DFT results

Within DFT-HSE06, a neutral Sc antisite on the Ga site (Sc_Ga) in Sc2AgGa [Fm-3m] (vs. pure elements, 32 atoms/cell) (remark: doubtful: it includes the strain energy of another functional's geometry) is found to have a formation energy of 3.0 eV.
the Ba2SeTe (11-20) surface [R-3m] (4.8 Å thick layer) was studied in DFT-HSE06, where its calculated band gap equals 3.2 eV.
Within DFT-r2SCAN, a neutral vacancy on the W sublattice (V_W) (8-fold site) in W2B3 [Imm2] (25 atoms per supercell) is found to have a density of states within about 0.4 eV of the Fermi level of 0.232 states/eV per atom.
TiTaO4 [P2/c] was studied in optB88-vdW, where its calculated band gap equals 0.0 eV.
Within DFT-r2SCAN, BaNiO3 [P6_3mc] (remark: doubtful) is found to have a volume of 13 Å³/atom. In the lab, BaNiO3 (P63mc) shows a volume of 13.20 Å³/atom (diffraction).
Within DFT-HSE06, the (11-20) surface of SrCaCu2As2 [P-3m1] (8.3 Å film) is found to have a surface energy of 0.9 J/m2.
An Au-on-Ge substitution (Au_Ge) in GeBi2Te4 [R-3m] (1 in every 4 substituted) was studied in r2SCAN+rVV10, where its substitution energy equals 0.7 eV.
Within DFT-HSE06, a Re-on-Li substitution (Re_Li) in α-Li2O (3.85% Re-doped) is found to have a lattice constant a of 4.677 Å, a mean distance from the doped site to its 4 nearest neighbours of 2.192 Å and a change in volume per atom of 7.208 %.
the Ge3SeTe2 (11-20) surface [P3m1] (4.1 Å thick layer) was studied in DFT-PBEsol, where its surface energy equals 0.3 J/m2.
Within HISS, Pd6Ge2S [P31m] is found to have a density of states within about 0.4 eV of the Fermi level of 0.301 states/eV per atom.
Within PET-MAD-S 1.6 (machine-learned potential), the ZrCuSn (11-20) surface [P-6m2] (8.8 Å thick layer) is found to have a surface energy of 1.6 J/m2.
Within DFT-r2SCAN, a neutral vacancy on the Sn sublattice (V_Sn) (site 2 of 2) in SnSi3C2Ge2 [P3m1] (vs. pure elements, 48 atoms/cell) is found to have a formation energy of 1.1 eV.
The (111) surface of Nb [Fd-3m] (11.0 Å film) was studied in DFT-r2SCAN, where its work function equals 4.2 eV. In experiments on Nb (bcc, Im-3m), the work function is 4.36 eV (single crystal, (111) face).
Within GW (G₀W₀@r2SCAN), a S-on-Se substitution (S_Se) (next to 1 Cd, 2 Hg and 1 Zn) in Cd2HgZn3Se6 [Cm] (1 in every 18 substituted) is found to have a calculated widest gap near the Fermi level of 1.337 eV and a calculated gap between filled and empty levels of 1.337 eV.
Within PET-MAD-S 1.6 (machine-learned potential), the CaMg2Cu2 (100) surface [I4/mmm] (8.3 Å thick layer) is found to have a surface energy of 0.9 J/m2.
Within optB88-vdW, SrNbO3 [R-3c] (remark: doubtful) is found to have a density of states within about 0.4 eV of the Fermi level of 0.302 states/eV per atom.
A thin (10-11)-oriented layer of Ta6Al7 (ca. 13 Å thick) was studied in HISS, where its work function equals 4.0 eV.
A neutral Rh antisite on the Sn site (Rh_Sn) in Rh3Sn [P6_3/mmc] (in the tin-rich limit, using a cell of 24 atoms) was studied in SOGGA (remark: doubtful: it includes the strain energy of another functional's geometry), where its formation energy equals 2.3 eV.
Sc substituting for Ti in TiAu2 [I4/mmm] (1 in 9) was studied in DFT-PBEsol, where its density of states within about 0.4 eV of the Fermi level equals 0.629 states/eV per atom, its spin polarisation near the Fermi level equals 17.24 %, its net spin moment of the cell equals 1.999 μB and its largest spin moment on one atom equals 0.214 μB.
Na2ScO6I [R-3] was studied in HISS, where its calculated widest gap near the Fermi level equals 5.686 eV and its calculated gap between filled and empty levels equals 5.686 eV.
Ti2Sn3S8Se2 [P3m1] was studied in HSE06+D3(BJ), where its calculated widest gap near the Fermi level equals 0.658 eV and its calculated gap between filled and empty levels equals 0.658 eV.
As substituting for Se in Cu2CdSnS2Se2 [Fmm2] (1 in 8) was studied in DFT-PBEsol, where its substitution energy equals 1.0 eV.
the Mg8Pt2Ni (110) surface [C2/m] (12.8 Å thick layer) was studied in DFT-PBEsol, where its work function equals 3.6 eV.
Within OFR2, MgZn2-type KAg2 is found to have a density of states within about 0.4 eV of the Fermi level of 0.271 states/eV per atom.